Computed values

DFT (PBEsol) gives TiVMoC₂ in R3m, no. 160 an elastic modulus C33 of 455.9 GPa, an elastic modulus C44 of 112.5 GPa, an orientationally averaged unscreened plasma frequency of 4.165 eV, a free-carrier plasma energy in the ab plane of 4.156 eV, a Drude plasma energy ħω_p along the c axis of 4.182 eV and an orientationally averaged ρλ figure of merit of 13.59 10⁻¹⁶ Ω m².

PET-MAD-S 1.6 (machine-learned potential) predicts that GaBPSb in P3m1, no. 156 has an enthalpy of formation of -0.11 eV atom⁻¹.

DFT (PBEsol) gives Nb4FeRu3Sb4 in P-43m (remark: doubtful: the gap is so narrow that the bands may be inverted) an electron band mass of 0.28 m₀.

PET-OMAD-S (machine-learned potential) gives α-cristobalite silica in P4₁2₁2, no. 92 (remark: without LO-TO splitting) an ω_max(Γ) of 1165 cm-1. Measurements on it find a highest zone-centre phonon of 1196 cm⁻¹ (powder, infrared spectroscopy).

DFT (r2SCAN) gives Ag₃Cu₃Sn₂ in P6̄m2, no. 187 an elastic modulus C33 of 157.5 GPa, an elastic modulus C44 of 41.65 GPa, a Poisson's ratio (Voigt–Reuss–Hill average) of 0.355, a polycrystalline longitudinal elastic wave velocity vl of 3.938 km s⁻¹, a polycrystalline transverse sound velocity of 1.867 km s⁻¹ and a Debye characteristic temperature from elastic data of 245.3 K.

DFT (r2SCAN) gives PtAg in P4/mmm, no. 123 an elastic modulus C13 of 139.7 GPa, an elastic modulus C33 of 208.3 GPa, an elastic modulus C44 of 52.61 GPa, an orientationally averaged unscreened plasma frequency of 7.002 eV, a free-carrier plasma energy in the ab plane of 7.843 eV and a Drude plasma energy ħω_p along the c axis of 4.905 eV.

PET-OMat-S (machine-learned potential) gives LiBePS₄ in I4̄, no. 82 an enthalpy of formation of -0.74 eV atom⁻¹.

WC gives SrAl₂Si₂ in P3̄m1, no. 164 a density of states within about 0.2 eV of the Fermi energy of 0.148 states/eV per atom.